{"formula": "PtAu₂Cu₉", "sg": "P3̄m1", "xc": "EAM (force field)", "Voigt–Reuss–Hill shear modulus [GPa]": 31.98, "VRH-averaged elastic modulus E [GPa]": 86.72, "C11 [GPa]": 163.0, "C12 [GPa]": 76.42, "C13 [GPa]": 60.83, "C33 [GPa]": 179.8}
{"formula": "RuNiSi₄", "sg": "P4/mmm", "xc": "PET-OMat-S (machine-learned potential)", "Voigt–Reuss–Hill shear modulus [GPa]": 45.38, "VRH-averaged elastic modulus E [GPa]": 123.8, "C11 [GPa]": 218.3, "C12 [GPa]": 100.9, "C13 [GPa]": 131.9, "C33 [GPa]": 207.3}
{"formula": "Pt3NiS4", "sg": "Pmmm", "xc": "DFT (PBE)", "remark": "doubtful", "Voigt–Reuss–Hill shear modulus [GPa]": 32.35, "VRH-averaged elastic modulus E [GPa]": 89.13, "Poisson's ratio (Voigt–Reuss–Hill average)": 0.378, "isotropic aggregate VP [km/s]": 4.337, "S-wave velocity of the polycrystalline material [km/s]": 1.923, "Debye temperature ΘD from the average sound velocity [K]": 245.1}
{"formula": "Ba₂BiSbO₄Cl₂", "sg": "Amm2", "xc": "WC", "Voigt–Reuss–Hill shear modulus [GPa]": 21.99, "VRH-averaged elastic modulus E [GPa]": 57.08, "highest Γ-point phonon frequency of the simulation cell [cm-1]": 557.9, "Poisson's ratio (Voigt–Reuss–Hill average)": 0.298, "isotropic aggregate VP [km/s]": 3.620, "S-wave velocity of the polycrystalline material [km/s]": 1.943}
{"formula": "ordered Bi₂Te₂.₅Se₀.₅", "sg": "R3m", "xc": "PET-MAD-S 1.6+D3(BJ) (machine-learned potential)", "Voigt–Reuss–Hill shear modulus [GPa]": 16.26, "VRH-averaged elastic modulus E [GPa]": 41.36, "Poisson's ratio (Voigt–Reuss–Hill average)": 0.272}
{"formula": "SnPb₂GeSe₂S₂", "sg": "Pm", "xc": "SevenNet-0 (machine-learned potential)", "Voigt–Reuss–Hill shear modulus [GPa]": 11.53, "VRH-averaged elastic modulus E [GPa]": 30.76, "highest Γ-point phonon frequency of the simulation cell [cm-1]": 221.9, "Poisson's ratio (Voigt–Reuss–Hill average)": 0.334, "isotropic aggregate VP [km/s]": 2.722, "S-wave velocity of the polycrystalline material [km/s]": 1.360}
{"formula": "BaSr₂TiSn₂O₉", "sg": "P3̄m1", "xc": "rigid-ion Morse (force field)", "Voigt–Reuss–Hill shear modulus [GPa]": 90.60, "VRH-averaged elastic modulus E [GPa]": 228.2, "C11 [GPa]": 285.9, "C12 [GPa]": 98.94, "C13 [GPa]": 89.78, "C33 [GPa]": 295.4}
{"formula": "In₃AlGa₂S₃Se₃", "sg": "Cm", "xc": "PET-OMat-S+D3(BJ) (machine-learned potential)", "Voigt–Reuss–Hill shear modulus [GPa]": 18.45, "VRH-averaged elastic modulus E [GPa]": 46.02, "highest Γ-point phonon frequency of the simulation cell [cm-1]": 362.9, "ΔE_mix vs. P3m1 InGaSSe and P3m1 InAlSSe [meV atom⁻¹]": -2.852}
{"formula": "Ge5SiN8", "sg": "I-4", "xc": "SevenNet-0 (machine-learned potential)", "Voigt–Reuss–Hill shear modulus [GPa]": 96.90, "VRH-averaged elastic modulus E [GPa]": 247.8, "C11 [GPa]": 257.9, "C12 [GPa]": 146.4, "C13 [GPa]": 148.2, "C33 [GPa]": 278.7}
{"formula": "ilmenite CdSnO3", "sg": "R-3", "xc": "DFT (PBEsol)", "Voigt–Reuss–Hill shear modulus [GPa]": 43.27, "VRH-averaged elastic modulus E [GPa]": 117.0, "C11 [GPa]": 241.9, "C12 [GPa]": 122.4, "C13 [GPa]": 84.45, "C33 [GPa]": 161.2}
{"formula": "CoCu₃", "sg": "Pm3̄m", "xc": "MEAM (force field)", "Voigt–Reuss–Hill shear modulus [GPa]": 64.29, "VRH-averaged elastic modulus E [GPa]": 169.1, "C11 [GPa]": 206.6, "C12 [GPa]": 124.9, "C44 [GPa]": 87.13, "Poisson's ratio (Voigt–Reuss–Hill average)": 0.315}
{"formula": "Si3Ge9N16", "sg": "P1", "xc": "SevenNet-l3i5 (machine-learned potential)", "Voigt–Reuss–Hill shear modulus [GPa]": 91.52, "VRH-averaged elastic modulus E [GPa]": 232.9, "Poisson's ratio (Voigt–Reuss–Hill average)": 0.273}
{"formula": "ordered Si₀.₅Sn₀.₂₅Ge₀.₂₅", "sg": "P4̄m2", "xc": "r2SCAN meta-GGA", "Voigt–Reuss–Hill shear modulus [GPa]": 50.76, "VRH-averaged elastic modulus E [GPa]": 123.3, "ΔE_mix vs. F4̄3m SiSn and F4̄3m SiGe [meV atom⁻¹]": 40.02, "Poisson's ratio (Voigt–Reuss–Hill average)": 0.215, "isotropic aggregate VP [km/s]": 5.734, "S-wave velocity of the polycrystalline material [km/s]": 3.455}
{"formula": "W2Mo3S3Se7", "sg": "Cm", "xc": "PET-OMAD-S+D3(BJ) (machine-learned potential)", "Voigt–Reuss–Hill shear modulus [GPa]": 48.06, "VRH-averaged elastic modulus E [GPa]": 118.7, "Poisson's ratio (Voigt–Reuss–Hill average)": 0.235}
{"formula": "Si3Ge2Sn", "sg": "P3m1", "xc": "DFT (PBE)", "Voigt–Reuss–Hill shear modulus [GPa]": 43.68, "VRH-averaged elastic modulus E [GPa]": 107.2, "C11 [GPa]": 125.0, "C12 [GPa]": 37.29, "C13 [GPa]": 29.92, "C33 [GPa]": 145.3}
{"formula": "Cs3HF2", "sg": "Immm", "xc": "DFT (PBEsol)", "Voigt–Reuss–Hill shear modulus [GPa]": 9.81, "VRH-averaged elastic modulus E [GPa]": 25.15, "Poisson's ratio (Voigt–Reuss–Hill average)": 0.281, "isotropic aggregate VP [km/s]": 2.706, "S-wave velocity of the polycrystalline material [km/s]": 1.492}
{"formula": "SnSi", "sg": "F-43m", "xc": "PET-OMat-S (machine-learned potential)", "Voigt–Reuss–Hill shear modulus [GPa]": 36.19, "VRH-averaged elastic modulus E [GPa]": 88.17, "mixing enthalpy (reference states: Si and Sn, both in space group Fd3̄m) [meV atom⁻¹]": 150.9, "Poisson's ratio (Voigt–Reuss–Hill average)": 0.218, "isotropic aggregate VP [km/s]": 4.801, "S-wave velocity of the polycrystalline material [km/s]": 2.883}
{"formula": "Li₆TaNb₂O₆", "sg": "P3̄1m", "xc": "SevenNet-0 (machine-learned potential)", "Voigt–Reuss–Hill shear modulus [GPa]": 77.76, "VRH-averaged elastic modulus E [GPa]": 202.7, "highest Γ-point phonon frequency of the simulation cell [cm-1]": 681.1}
{"formula": "Mg₃Cd₂Be₂ZnS₈", "sg": "P2", "xc": "PET-OMat-S (machine-learned potential)", "Voigt–Reuss–Hill shear modulus [GPa]": 26.34, "VRH-averaged elastic modulus E [GPa]": 69.37, "highest Γ-point phonon frequency of the simulation cell [cm-1]": 500.2, "ΔE_mix vs. Cmm2 Mg₃Cd₂Zn₃S₈ and Cmm2 Mg₃Cd₂Be₃S₈ [meV atom⁻¹]": -7.610, "Poisson's ratio (Voigt–Reuss–Hill average)": 0.317, "isotropic aggregate VP [km/s]": 5.577}
{"formula": "Bi₈O₈Te₃Se", "sg": "C2/m", "xc": "SevenNet-l3i5 (machine-learned potential)", "Voigt–Reuss–Hill shear modulus [GPa]": 24.50, "VRH-averaged elastic modulus E [GPa]": 65.62, "highest Γ-point phonon frequency of the simulation cell [cm-1]": 422.1, "ΔE_mix vs. I4/mmm Bi₂O₂Se and I4/mmm Bi₂O₂Te [meV atom⁻¹]": 1.914, "Poisson's ratio (Voigt–Reuss–Hill average)": 0.339, "isotropic aggregate VP [km/s]": 3.306}
{"formula": "Na₄SiGeS₆", "sg": "Cm", "xc": "SevenNet-l3i5 (machine-learned potential)", "Voigt–Reuss–Hill shear modulus [GPa]": 9.90, "VRH-averaged elastic modulus E [GPa]": 26.30, "highest Γ-point phonon frequency of the simulation cell [cm-1]": 531.6, "Poisson's ratio (Voigt–Reuss–Hill average)": 0.328, "isotropic aggregate VP [km/s]": 4.274, "S-wave velocity of the polycrystalline material [km/s]": 2.164}
{"formula": "bismuth(III) sulfide (Bi₂S₃)", "sg": "C2/m", "xc": "SevenNet-l3i5+D3(BJ) (machine-learned potential)", "Voigt–Reuss–Hill shear modulus [GPa]": 18.95, "VRH-averaged elastic modulus E [GPa]": 48.52, "observed": "Bi2S3 (Pnma): Young's modulus = 41.5 GPa"}
{"formula": "AuAlC₂N₄", "sg": "C2/m", "xc": "PET-OMat-S (machine-learned potential)", "Voigt–Reuss–Hill shear modulus [GPa]": 46.07, "VRH-averaged elastic modulus E [GPa]": 117.6, "Poisson's ratio (Voigt–Reuss–Hill average)": 0.277, "isotropic aggregate VP [km/s]": 5.385, "S-wave velocity of the polycrystalline material [km/s]": 2.992, "Debye temperature ΘD from the average sound velocity [K]": 430.2}
{"formula": "ordered Hf₀.₂₅Zr₀.₇₅N", "sg": "Pm3̄m", "xc": "PET-OMat-S (machine-learned potential)", "Voigt–Reuss–Hill shear modulus [GPa]": 131.0, "VRH-averaged elastic modulus E [GPa]": 333.2, "highest Γ-point phonon frequency of the simulation cell [cm-1]": 474.2, "ΔE_mix vs. Fm3̄m HfN and Fm3̄m ZrN [meV atom⁻¹]": 0.958, "Poisson's ratio (Voigt–Reuss–Hill average)": 0.272, "isotropic aggregate VP [km/s]": 6.899}
{"formula": "Ta₅NbN₆", "sg": "P6̄2m", "xc": "MACE-MPA-0 (machine-learned potential)", "Voigt–Reuss–Hill shear modulus [GPa]": 90.07, "VRH-averaged elastic modulus E [GPa]": 249.0, "C11 [GPa]": 470.9, "C12 [GPa]": 327.2, "C13 [GPa]": 262.3, "C33 [GPa]": 530.4}
{"formula": "Si4GeC3", "sg": "P-43m", "xc": "DFT (PBEsol)", "Voigt–Reuss–Hill shear modulus [GPa]": 106.5, "VRH-averaged elastic modulus E [GPa]": 260.8, "ΔE_mix vs. F4̄3m SiGe and F4̄3m SiC [meV atom⁻¹]": 419.6, "Poisson's ratio (Voigt–Reuss–Hill average)": 0.224, "HV (empirical estimate) [GPa]": 16.09, "isotropic aggregate VP [km/s]": 9.133}
{"formula": "CsRb₃Pt₂Cl₁₂", "sg": "P4̄m2", "xc": "MACE-MPA-0 (machine-learned potential)", "Voigt–Reuss–Hill shear modulus [GPa]": 5.91, "VRH-averaged elastic modulus E [GPa]": 14.72, "highest Γ-point phonon frequency of the simulation cell [cm-1]": 323.4, "ΔE_mix vs. Fm3̄m Cs₂PtCl₆ and Fm3̄m Rb₂PtCl₆ [meV atom⁻¹]": 1.021, "Poisson's ratio (Voigt–Reuss–Hill average)": 0.245, "isotropic aggregate VP [km/s]": 2.238}
{"formula": "SnGe₂O₆", "sg": "C2", "xc": "MACE-MPA-0 (machine-learned potential)", "Voigt–Reuss–Hill shear modulus [GPa]": 16.64, "VRH-averaged elastic modulus E [GPa]": 41.13, "highest Γ-point phonon frequency of the simulation cell [cm-1]": 803.6, "Poisson's ratio (Voigt–Reuss–Hill average)": 0.235, "isotropic aggregate VP [km/s]": 3.374, "S-wave velocity of the polycrystalline material [km/s]": 1.985}
{"formula": "ordered WSe₁.₂₅Te₀.₇₅", "sg": "P3m1", "xc": "PBE+D3(BJ)", "Voigt–Reuss–Hill shear modulus [GPa]": 44.45, "VRH-averaged elastic modulus E [GPa]": 105.2, "C11 [GPa]": 179.3, "C12 [GPa]": 30.90}
{"formula": "yttria (Y₂O₃)", "sg": "Pbcn", "xc": "MACE-MPA-0 (machine-learned potential)", "Voigt–Reuss–Hill shear modulus [GPa]": 62.81, "VRH-averaged elastic modulus E [GPa]": 164.3, "observed": "Y2O3 (Ia-3): shear modulus = 67 GPa, Young's modulus = 174 GPa (ceramic)"}
{"formula": "B₆P₄SbAs", "sg": "C222", "xc": "MACE-MPA-0 (machine-learned potential)", "Voigt–Reuss–Hill shear modulus [GPa]": 71.76, "VRH-averaged elastic modulus E [GPa]": 187.0, "highest Γ-point phonon frequency of the simulation cell [cm-1]": 550.4, "ΔE_mix vs. I4̄m2 B₃P₂As and I4̄m2 B₃P₂Sb [meV atom⁻¹]": 23.76, "Poisson's ratio (Voigt–Reuss–Hill average)": 0.303, "HV (empirical estimate) [GPa]": 10.84}
{"formula": "body-centered cubic magnesium", "xc": "MEAM (force field)", "Voigt–Reuss–Hill shear modulus [GPa]": 18.68, "VRH-averaged elastic modulus E [GPa]": 48.05, "C11 [GPa]": 46.77, "C12 [GPa]": 32.85, "C44 [GPa]": 35.25, "Poisson's ratio (Voigt–Reuss–Hill average)": 0.286, "observed": "Mg (P63/mmc): shear modulus = 17.3 GPa (single crystal, Hill average of measured single-crystal constants), Young's modulus = 44.8 GPa (298 K), Poisson's ratio = 0.29 (polycrystal, 295 K)"}